Computed values

Q: What does HSE06+D3 give for Cu2HgIn2S5 (C222_1, #20)?
A: The volume is 21.4 Å3/atom.

Q: What does hybrid DFT (HSE06) give for Al2GeO5 (Pnnm, #58)?
A: The volume is 11.3 Å3/atom.

Task: estimate the r2SCAN+rVV10 result for BCu2InSe4 (I-4, #82).
Answer: volume 20.3 Å3/atom

Q: What does DFT (r2SCAN) give for MgO4Te (P2/c, #13)?
A: The volume is 11.0 Å3/atom.

Task: estimate the DFT (r2SCAN) result for La2O5Sc2 (Imma, #74).
Answer: volume 14.6 Å3/atom

Task: estimate the DFT (r2SCAN) result for Pt3Sb (I4/mmm, #139).
Answer: volume 16.9 Å3/atom

Q: What does DFT (r2SCAN) give for Bi8O32PSb7 (P-1, #2)?
A: The volume is 12.8 Å3/atom.

Q: What does hybrid DFT (HSE06) give for Be8SnSi7As4P12 (P1)?
A: The volume is 17.5 Å3/atom.

Q: What does hybrid DFT (HSE06) give for hexagonal YGaO3 (P63cm)?
A: The volume is 12.2 Å3/atom.

Q: What does DFT (r2SCAN) give for Ge3O12Sb4 (I-43d, #220)?
A: The volume is 15.5 Å3/atom.

Q: What does DFT (r2SCAN) give for La2Mn2Si2C (C2/m)?
A: The volume is 19.0 Å3/atom.

Task: estimate the r2SCAN+rVV10 result for Bi3Tb4Te (I4/mmm, #139).
Answer: volume 30.6 Å3/atom

Q: What does r2SCAN+D4 give for ClSV (C2/m, #12)?
A: The volume is 20.2 Å3/atom.

Q: What does DFT (r2SCAN) give for CdAl10O16 (R3m)?
A: The volume is 9.6 Å3/atom.

Task: estimate the DFT (r2SCAN) result for Ag16AuCd7O32Si8 (P1, #1).
Answer: volume 13.6 Å3/atom

Q: What does DFT (r2SCAN) give for InNaTe2 (I4/mcm, #140)?
A: The volume is 31.8 Å3/atom.
As measured, it has a volume of 31.53 Å³/atom (diffraction).

Task: estimate the r2SCAN+rVV10 result for Ca5Ni9P7 (P-6).
Answer: volume 15.2 Å3/atom

Task: estimate the hybrid DFT (HSE06) result for In8P7S8SbZn8 (P1, #1).
Answer: volume 23.6 Å3/atom

Q: What does r2SCAN+U give for Mg4Mo3O12 (Pnma)?
A: The volume is 12.2 Å3/atom.

Q: What does r2SCAN+rVV10 give for Au2Bi5Sr5 (C2/m, #12)?
A: The volume is 32.6 Å3/atom.

Task: estimate the DFT-LDA result for Ni25Si9 (P-3).
Answer: volume 10.3 Å3/atom

Q: What does DFT (PBEsol) give for Ti2AsTe2 (R-3m)?
A: The volume is 21.9 Å3/atom.

Q: What does HSE06+D3 give for C2CdF6O6Se2 (R-3, #148)?
A: The volume is 15.7 Å3/atom.

Task: estimate the r2SCAN+rVV10 result for LaNaSe2 (R-3m, #166).
Answer: volume 28.0 Å3/atom